## ordered InP0.5Sb0.5 [R3m, #160], pressurized to 8 GPa
PBE results
V/N: 27.7 Å^3/atom

## Ga3Al3As5Sb [P3m1], +1% biaxial strain in the (0001) plane
r²SCAN results
V/N: 24.2 Å^3/atom

## CsPbClBr2 [P4/mmm, #123]
LDA results
V/N: 37.6 Å^3/atom

## Mg2CdPb [F-43m, #216]
PBEsol results
V/N: 23.9 Å^3/atom

## hcp Ru [P63/mmc, #194]
r²SCAN results
V/N: 13.5 Å^3/atom
observed: volume = 13.57 Å³/atom (diffraction)

## Na2Zn3GeAs4 [C222, #21]
PBEsol results
V/N: 21.4 Å^3/atom

## Ca2ScNbO6 [P4/mmm, #123], pressurized to 3 GPa
vdW-DF results
V/N: 13.2 Å^3/atom

## MnSe [I-4m2, #119], ε_biax = -2% in the (110) plane
PBE results
V/N: 24.1 Å^3/atom
observed: unstrained MnSe (P63mc): volume = 24.70 Å³/atom (diffraction)

## Te [Pm-3m], started as Pm-3m
PBE+D3(BJ) results
V/N: 31.0 Å^3/atom
observed: Te (P3121): volume = 33.99 Å³/atom (diffraction)

## sodalite-type MgO, ε_biax = -2% in the (001) plane
PBE results
V/N: 14.4 Å^3/atom
observed: unstrained MgO (Fm-3m): volume = 9.34 Å³/atom (diffraction)

## simple cubic Si, pressurized to 10 GPa
PBEsol results
V/N: 14.7 Å^3/atom
observed: Si (Fd-3m) at ambient pressure: volume = 20.02 Å³/atom (diffraction)

## MnNi3Al2 [P4/mmm, #123]
MACE-MPA-0 (machine-learned potential) results
V/N: 12.2 Å^3/atom

## Mn3Fe3GaSi [R3m, #160], uniaxial [0001] strain of +1.5%
PBE results
remark: doubtful
V/N: 11.7 Å^3/atom

## Mn2FeCo [P4/mmm], -2% uniaxial strain along [001]
PBEsol results
V/N: 10.8 Å^3/atom

## face-centered cubic Pt, pressurized to 15 GPa
PBE results
V/N: 14.7 Å^3/atom
observed: Pt (Fm-3m) at ambient pressure: volume = 15.08 Å³/atom (diffraction)

## HgZnSeTe [P3m1, #156], ε_biax = +1.5% in the (11-20) plane
rev-vdW-DF2 results
V/N: 30.5 Å^3/atom

## ZrSi2 [Fddd, #70]
PBEsol results
V/N: 16.2 Å^3/atom
observed: ZrSi2 (Cmcm): volume = 16.71 Å³/atom (diffraction)

## HfZrTi2Si4 [Pm, #6]
LDA results
V/N: 15.4 Å^3/atom

## HfN [P63/mmc, #194]
RPBE results
V/N: 12.5 Å^3/atom
observed: HfN (Fm-3m): volume = 11.53 Å³/atom (diffraction)

## ordered HgSe0.5Te0.5 [P3m1, #156]
LDA results
V/N: 31.0 Å^3/atom

## ScP2 [P6/mmm, #191]
MACE-MPA-0 (machine-learned potential) results
V/N: 16.7 Å^3/atom

## K2IrF6 [P-3m1]
PBEsol results
V/N: 14.8 Å^3/atom
observed: volume = 15.00 Å³/atom (diffraction)

## Ti3NbB4 [Pm, #6]
MACE-MPA-0 (machine-learned potential) results
V/N: 10.8 Å^3/atom

## Pd2Ni2GeSi3 [Pm, #6], ε_biax = +0.5% in the (001) plane
PBEsol results
V/N: 13.6 Å^3/atom